First-principles data

r2SCAN predicts that orthorhombic Ce3PdPt2InSn2 (Amm2) has a platinum 5d occupation number per atom of 8.9, a band center ε_5d − EF of occupied Pt states of -3.53 eV, an indium 5s occupation number per atom of 1.1, a band center ε_5s − EF of occupied In states of -5.67 eV, an indium 5p occupation number per atom of 2.1 and a band center ε_5p − EF of occupied In states of -2.39 eV. r2SCAN gives orthorhombic Ca3Pt3Tl2Pb (Amm2) a V/N of 23.1 Å³ per atom. r2SCAN gives tetragonal CaAu4Al2 (I4/mmm) a gold 5d occupation number per atom of 9.7, a band center ε_5d − EF of occupied Au states of -5.20 eV, an aluminum 3p occupation number per atom of 2.6 and a band center ε_3p − EF of occupied Al states of -4.23 eV. r2SCAN predicts that NbPd14Ag (P4/mmm) has a worst-axis ρ0λ of 14.6 ×10⁻¹⁶ Ω m². r2SCAN predicts that tetragonal La2RuRh3P4 (P-4m2) (remark: metallic, and in good metals electrons carry most of the heat) has a ratio of bulk modulus to shear modulus of 1.91, a vl of 5.86 km/s, a transverse speed of sound of 3.25 km/s, a Debye sound velocity vD of 3.62 km/s, a Debye temperature of 420 K and a minimal lattice thermal conductivity (k_min) of 1.0 W/m·K. r²SCAN+U gives triclinic V4OF11 (P1) an energy above the hull (EAH) of 0.0 meV atom⁻¹ and a crystal density of 3.54 g/cm^3. r2SCAN gives tetragonal Ba2PdGa10 (I4/mmm) a hyperbolic bandwidth of 0.00 eV and an absorptive part ε2 of the interband dielectric function averaged from 800 to 2500 nm of 40. Experimentally, Mo2TeSe3 (alloy, P63/mmc) has an optical gap of 1.42 eV (1 layer, photoluminescence peak). HSE06 gives monoclinic Mo2TeSe3 (Pm) a calculated minimum direct band gap of 0.37 eV and a calculated band gap including spin-orbit coupling of 0.00 eV. r²SCAN+rVV10 gives monoclinic RuC3O3Br2 (C2/m) an energy spacing of the two uppermost valence bands of 0.06 eV. r2SCAN gives tetragonal Ca2Rh3PdAs4 (P-4m2) (remark: metallic, and in good metals electrons carry most of the heat) a ratio of bulk modulus to shear modulus of 5.73, a vl of 4.52 km/s, a transverse speed of sound of 1.70 km/s, a Debye sound velocity vD of 1.93 km/s, a Debye temperature of 218 K and a minimal lattice thermal conductivity (k_min) of 0.64 W/m·K. HSE06 gives orthorhombic Ag2ScF6 (Pnnm) a calculated energy gap of 0.41 eV. r2SCAN gives monoclinic Pt8Cu2Al (C2/m) a magnitude of e²qQ/h at the Al site of 2.52 MHz and a max. NQR freq. (Al) of 0.747 MHz. r²SCAN+rVV10 predicts that orthorhombic HgPaCl4 (Imma) has a net magnetization of 0.058 T. r2SCAN predicts that hexagonal Rh5PdSn3 (P63/mcm) has a worst-axis ρ0λ of 20.6 ×10⁻¹⁶ Ω m². r2SCAN predicts that hexagonal BaGaAl (P-6m2) has a modulus of rigidity of 28.2 GPa, a Young's modulus of elasticity of 68.5 GPa, a Poisson's ratio of 0.22, a crystal density of 4.34 g/cm^3, a hydrostatic bulk modulus of 39.4 GPa and a universal anisotropy factor AU of 0.11. r²SCAN+rVV10 shifted to the HSE06 gap gives Sn3S4 (C2/m) a refractive index n for 589 nm light polarised at 29° to the c axis of 3.32, a n (E ∥ b, λ = 589 nm) of 3.68 and a refractive index at 589 nm in a direction 47° from the a axis of 4.55.